1. skutterudite Os4EuSb12: r2SCAN+D3 heat of formation -0.2 eV per atom
2. Ca12Al14O33 (I-4): LDA heat of formation -3.4 eV per atom [expt.: Ca12Al14O33 (I-43d): formation enthalpy -19414 kJ/mol (298 K)]
3. wurtzite zinc(II) oxide (P6_3mc): r2SCAN+D4 heat of formation -1.7 eV per atom [expt.: formation enthalpy -350.46 kJ/mol (single crystal, 298.15 K, calorimetry)]
4. GdK3F6 (P2_1/c): rVV10 heat of formation -3.4 eV per atom
5. cubic Laves phase Ir2La: r2SCAN, corrected for spin-orbit coupling heat of formation -0.8 eV per atom
6. Os2Si3 (Pbcn): OFR2 heat of formation -0.4 eV per atom [expt.: formation enthalpy -49.5 kcal/mol, or -0.429 eV/atom (298 K)]
7. OsGe2 (C2/m): PBE heat of formation -0.1 eV per atom
8. In2Li2SiS6 (Cc): LAK heat of formation -1.1 eV per atom
9. skutterudite Ru4LaP12: vdW-DF3-opt2 heat of formation -0.7 eV per atom
10. B1 tantalum monocarbide: PBE+D3 heat of formation -0.7 eV per atom [expt.: formation enthalpy -142 kJ/mol (298 K)]
11. YbNaS2 (R-3m): PBEsol heat of formation -1.6 eV per atom
12. CaTi2O4-type magnesium chromite: vdW-DF2 heat of formation -2.5 eV per atom [expt.: MgCr2O4 (spinel, Fd-3m): formation enthalpy -1771.1 kJ/mol (298 K)]
13. chalcopyrite copper gallium disulfide: vdW-DF-cx heat of formation -0.6 eV per atom
14. Pd3P2S8 (palladium thiophosphate) (P-3m1): optB88-vdW heat of formation -0.3 eV per atom
15. 413 MAX phase Ti4AlN3: r2SCAN heat of formation -1.6 eV per atom
16. cubic barium tin oxide: LAK heat of formation -2.4 eV per atom
17. AuBe5-type Ni5Zr: r2SCAN0 heat of formation -0.3 eV per atom [expt.: formation enthalpy -210 kJ/mol]
18. monazite-(Nd) (neodymium orthophosphate): BEEF-vdW heat of formation -3.0 eV per atom [expt.: formation enthalpy -1965 kJ/mol (monazite, powder, 298.15 K, high temperature drop solution calorimetry)]
19. zincblende gallium(III) arsenide (F-43m): SCAN heat of formation -0.4 eV per atom [expt.: formation enthalpy -71 kJ/mol, or -0.368 eV/atom (298 K)]
20. tetradymite-type Sb2Te2Se: rVV10 heat of formation -0.2 eV per atom
21. Heusler GaHfNi2: r2SCAN, corrected for spin-orbit coupling heat of formation -0.6 eV per atom
22. tetragonal Heusler SnFeRh2: r2SCAN0 heat of formation -0.7 eV per atom
23. beta-CdTeO3 (Pnma): vdW-DF3-opt2 heat of formation -1.2 eV per atom [expt.: CdTeO3 (amorphous): formation enthalpy -1.28 eV/atom]
24. orthorhombic platinum monosilicide (Pnma): HSE06, corrected for spin-orbit coupling heat of formation -0.8 eV per atom [expt.: formation enthalpy -0.62 eV/atom (298.15 K)]
25. cotunnite-type barium dihydride: r2SCAN+rVV10 heat of formation -0.7 eV per atom [expt.: formation enthalpy -40.9 kcal/mol (distorted PbCl2 type)]
26. IrHo (Pm-3m): revPBE+D3 heat of formation -0.8 eV per atom [expt.: formation enthalpy -161 kJ/mol, or -0.836 eV/atom (298 K, high temperature calorimetry)]
27. CdBiO2Cl (P2_1/m): HSE06+D3 heat of formation -1.3 eV per atom
28. ZnErCsSe3 (Cmcm): r2SCAN+D3 heat of formation -1.7 eV per atom
29. Sc2CdS4 thiospinel: LDA heat of formation -1.6 eV per atom
30. NaMgF3 (Pnma): revPBE heat of formation -3.1 eV per atom [expt.: formation enthalpy -1702 kJ/mol (powder, 298 K, precipitation calorimetry)]
31. Heusler-type trimanganese silicide: HSE06 heat of formation 0.0 eV per atom [expt.: formation enthalpy -25.6 kcal/mol, or -0.278 eV/atom (298 K)]
32. Gd2O3 (Ia-3): rVV10 heat of formation -3.7 eV per atom [expt.: formation enthalpy -433.9 kcal/mol (298 K, combustion calorimetry)]